Calculated properties

[SCAN] gamma-CuI [F-43m]: volume = 27.4 A^3/atom; vs lab value: volume 29.08 Å³/atom (diffraction)